Calculated properties

Formula  Space group  System  Functional  Remark  Result  observed
CaTlSeI  R3m  -  AK13  doubtful  conduction-band effective mass 1.19 m0  -
Se4 Sn1 Ta1 Te2 Zr1  Cm  -  DFT (PBEsol)  -  K0 23 GPa  -
TaNbMo4  P-3m1  -  DFT (r2SCAN)  -  unit-cell parameter a 4.503 angstrom; lattice constant c 5.573 angstrom; crystallographic density Dx 11.16 g/cm3; average distance from each atom to its closest neighbor 2.754 angstrom  -
Au2HgSnS3Te  Cm  -  rev-vdW-DF2  -  mean atomic volume 27 A^3/atom  -
TeAsCl  P63mc  +2.4% uniaxial strain along [1-100], other dimensions held  r2SCAN+D3(BJ)  -  strain-induced change in total energy 3.635 meV atom⁻¹; stress along the uniaxial loading direction (positive for tension) 1.778 GPa  -
Cl6 Rb2 Sn1  P3̄m1  -  r2SCAN+rVV10  -  mean atomic volume 28 A^3/atom  Cl6 Rb2 Sn1 (Fm-3m): volume = 28.94 Å³/atom (diffraction)
Cd4STe3  I-42m  -  PET-MAD-S 1.6 (machine-learned potential)  -  second-order elastic constant C44 19.82 GPa; largest normal-mode wavenumber at the simulation cell's Brillouin-zone center 242.1 1/cm; Poisson's ratio from the Hill-averaged bulk and shear moduli 0.353; polycrystalline longitudinal sound velocity 3.301 km s⁻¹; aggregate shear-wave velocity VS 1.575 km s⁻¹; Debye temperature (elastic) 165.2 K  -
Ag1 Ca1 F4  I4/mcm  -  SCAN+rVV10  doubtful: it includes the strain energy of another functional's geometry  E_f -2.8 eV per atom  -
H6 Ir1 La1  R3̄m  (112̄0) biaxial strain, ε = -2.4%  DFT (r2SCAN)  -  εs 24  -
Ga4SiGeTe2  I-4  -  DFT (PBEsol)  -  polycrystalline longitudinal sound velocity 4.330 km s⁻¹; aggregate shear-wave velocity VS 2.479 km s⁻¹; Debye temperature (elastic) 277.2 K  -
K4 Li4 S1 Se1 Te2  I4mm  -  DFT (PBEsol)  -  conduction-band effective mass 0.28 m0  -
Al2 B1 Ga1 N4  I4̄  at 4 gigapascals  hybrid DFT (HSE06)  -  calculated energy band gap 4.4 eV  -